Q: What does vdW-DF3-opt2 give for Ag2GeS3 in Cmc2_1, orthorhombic?
A: The formation energy is -0.2 eV per atom.
Experimentally, Ag2GeS3 (Cmc21) has a formation enthalpy of -198 kJ/mol (298 K, EMF).

Task: estimate the rev-vdW-DF2 result for IrAs3 in Im-3.
Answer: formation energy -0.4 eV per atom

Q: What does vdW-DF3-opt2 give for D022 VNi3 in I4/mmm?
A: The lattice constant a is 3.503 Å and the lattice constant c is 7.156 Å.
Measurements on it find a = 3.55 Å (TiAl3 type (DO22)).

Task: estimate the vdW-DF2 result for YAu2 in I4/mmm, tetragonal.
Answer: formation energy -1.0 eV per atom
In experiments on it, the formation enthalpy is -253.8 kJ/mol, or -0.8768 eV/atom (high-temperature direct synthesis calorimetry).

Q: What does vdW-DF3-opt2 give for D8m Cr5Si3?
A: The formation energy is -0.3 eV per atom.
As measured, it has a formation enthalpy of -211.3 kJ/mol (tetragonal, 298 K).

Q: What does revTPSS give for chalcopyrite AgInTe2?
A: The volume is 34 Å³ per atom.
Measurements on it find a volume of 33.02 Å³/atom (diffraction).

Task: estimate the LAK result for chalcopyrite CdSnP2 in I-42d, tetragonal.
Answer: lattice constant a 6.025 Å and lattice constant c 11.763 Å
Experimentally, it has a = 5.9, c = 11.513 Å (X-ray diffraction).

Q: What does r²SCAN0 give for chalcopyrite AgGaS2 in I-42d, tetragonal (remark: the highest polar mode's)?
A: The TO phonon at Γ is 375 cm⁻¹.